DFT results

crystal	space group	system	functional	remark	result	experimental value
Sc3RuPt2	P-3m1	(10-10) surface, 11.8 Å film	hybrid DFT (HSE06)	doubtful: it includes the strain energy of another functional's geometry	γ_surf 1.7 J/m2	-
Sr4Ca4MgAg3	P1	-	vdW-DF-cx	doubtful: it includes the strain energy of another functional's geometry	ΔH_mix relative to SrCaAg (C2/m) and SrCaMg (C2/m) 9.807 meV/atom	-
FrHO	Cmc21	-	hybrid DFT (HSE06)	-	cell parameter a 4.498 Å; b 12.08 Å; c lattice constant 4.630 Å; D_calc 6.338 g/cc; average distance from each atom to its closest neighbor 1.676 Å; Fr–neighbour distance averaged over the 11 closest atoms 3.296 Å	-
Hf2Zr2Ta3NbSn4	C2	-	PBEsol+DMFT	-	calculated band-gap energy 0.0 eV	-
La3Sc3As2S	Cm	-	hybrid DFT (HSE06)	doubtful: the cell and its end members may not have kept one structure	ΔH_mix relative to Sc6As2S (C2/m) and La6As2S (C2/m) 21.82 meV/atom	-
PtPd8As2	C2/m	-	DFT (PBEsol)	-	mean atomic volume 15 Å³ per atom	-
hcp Sn	P63/mmc	-	DFT (PBEsol)	-	mean atomic volume 26 Å³ per atom	Sn (I41/amd): volume = 27.06 Å³/atom (298 K, diffraction)
Sr2NiSbO6	Fm-3m	-	DFT (PBEsol)	-	enthalpy of formation -2.0 eV/atom	-